3R-WS₂ (R3m, #160)
functional: LDA
volume per atom: 16.9 Å^3/atom
observed: volume = 17.74 Å³/atom (diffraction)

Fe₆PtPdNi₂ (P4mm, #99), biaxially strained by -4.5% in the (001) plane
functional: PBEsol
out-of-plane strain normal to (001): 7.939 %

AlIn₃Br₁₂ (C2, #5), biaxially strained by +1.6% in the (100) plane
functional: PET-MAD-S 1.6+D3(BJ) (machine-learned potential)
volume per atom: 30.9 Å^3/atom

C₇H₅AtO₂ (P2₁, #4)
functional: r2SCAN+D3(BJ)
remark: doubtful
hole eff. mass (directional harmonic avg.): 1.714 m₀

CdSnZn₂Te₄ (I4̄, #82)
functional: PET-MAD-S 1.6 (machine-learned potential)
volume per atom: 34.0 Å^3/atom

VMo₂O₈ (P3̄m1, #164)
functional: v2-sregTM
net spin moment: 0.09 μ_B/atom

BeAg₂GeTe₃S (P1, #1), in the BeAg₂SnTe₃S lattice
functional: r²SCAN
computed band gap: 0.73 eV

BaMgAg₂As₂O₈ (P3̄, #147)
functional: LAK
remark: doubtful: it includes the strain energy of another functional's geometry
formation energy per atom: -1.87 eV per atom